tetragonal VTiSi in P4/nmm (ε = +2% along [100], all other strain components zero) was studied in N12, where its calculated band gap equals 0.00 eV.
Within DFT-r2SCAN, monoclinic GaIn3NSb3 in Pm is found to have a calculated band gap of 0.00 eV.
tetragonal SnIr3V2 in P4/mmm was studied in r²SCAN+SOC, where its calculated band gap equals 0.00 eV.
Within HSE06+D3, AgNCO in P21/m (-4.5% uniaxial strain along [100], other dimensions held) is found to have a calculated band gap of 4.45 eV.
Within DFT-HSE06, monoclinic Li3PTeSe3 in Cm ((100)-plane biaxial strain: +1.5%) is found to have a calculated band gap of 2.48 eV.
Within RS-DDH, monoclinic Ca3NF3 in P21/m is found to have a calculated band gap of 4.64 eV.
triclinic Al2Te2ClI in P1 was studied in evGW0@r²SCAN, where its calculated band gap equals 3.43 eV.
Within DFT-PBEsol, orthorhombic NbTaHfC2 in Imm2 is found to have a calculated band gap of 0.00 eV.
Within DFT-HSE06, orthorhombic Cd2SrO3 in Cmmm (fixed SrCu2O3 cell) (remark: doubtful) is found to have a calculated band gap of 0.54 eV.
trigonal lithium hexafluorostannate (Li2SnF6) in P-31m (fixed Li2PbF6 cell) was studied in TM, where its calculated band gap equals 5.13 eV.
monoclinic RuOsMg2O8 in P2 was studied in HSE03 (remark: doubtful), where its calculated band gap equals 0.54 eV.
Within DFT-HSE06, orthorhombic Au2Cs3I in Immm (ε = -3% along [001], all other strain components zero) is found to have a calculated band gap of 3.26 eV.
Within DFT-HSE06, monoclinic InZnAgS3 in Cm (fixed AgCdInS3 cell) is found to have a calculated band gap of 1.38 eV.
Within DFT-HSE06, MgYFe4 in F-43m is found to have a calculated band gap of 0.00 eV.
tetragonal ordered Ga0.8Al0.2N in I-4m2 was studied in r²SCAN+rVV10, where its calculated band gap equals 2.55 eV. In the lab, Ga0.8Al0.2N (alloy, P63mc) shows a band gap of 3.81 eV (film, photoluminescence peak).
hexagonal Pd2Ge in P-62m ((0001)-plane biaxial strain: -2%) was studied in MS-B86bl, where its calculated band gap equals 0.00 eV.